Calculated properties

## ZrCl4 (P2/c), +2.25% shear strain between [010] and [001]
HSE06@PBE results
calculated E_gap: 5.2 eV

## SnSiO4 (P2, #3)
HSE06@PBE results
calculated minimum direct band gap: 4.560 eV

## TiIrPd2Si4 (Pm, #6), +2% biaxial strain in the (001) plane
DFT-PBEsol results
longest Ti bond length in the first coordination shell: 2.541 Å
(001) out-of-plane strain: -2.251 %

## YTaO4 (P-4m2)
DFT-PBE results
average volume per atom: 12 Å^3/atom
expt.: YTaO4 (P2/c): volume 12.25 Å³/atom (diffraction)

## Pb3Ge13 (P3m1, #156), at 4 GPa
SCAN results
DOS near E_F (about ±0.4 eV): 0.153 states/eV per atom

## Ba2ZrSnO6 (P4/mmm, #123), at 6 GPa
DFT-PBE results
low-frequency dielectric constant: 25

## Cd3SeTe2 (P3m1), -3.6% uniaxial strain along [0001], other dimensions held
bond-order (force field) results
ΔE vs. the undeformed cell: 7.860 meV per atom
stress along the uniaxial loading direction (positive for tension): -2.166 GPa

## Cs4NBr (P-43m, #215)
revPBE results
elastic modulus C11: 5.47 GPa
elastic modulus C12: 5.55 GPa
elastic modulus C44: -19.42 GPa